Computed values

- LaVRe2Si (C2/m, #12): PBE volume 19.2 Å^3/atom
- HfWO5 (Pmn21): r2SCAN volume 14.2 Å^3/atom
- TiSnTaS6 (P3m1, #156), biaxial ε∥ = +1%, (0001) plane: r2SCAN+D3(BJ) volume 20.8 Å^3/atom
- TaMoCo6 (P4/mmm, #123): EAM (force field) volume 12.3 Å^3/atom
- CaSn2ZnO4 (P4mm, #99), 2 GPa: LDA volume 14.0 Å^3/atom
- TiV3O8 (P2/m, #10), biaxial ε∥ = -0.5%, (001) plane: r2SCAN volume 9.9 Å^3/atom
- Pb3HgS4 (R-3m, #166): PBE volume 25.6 Å^3/atom
- wurtzite magnesium telluride, biaxial ε∥ = -2.4%, (0001) plane: LDA volume 32.2 Å^3/atom [measured: unstrained MgTe (P63mc): volume = 32.42 Å³/atom (diffraction)]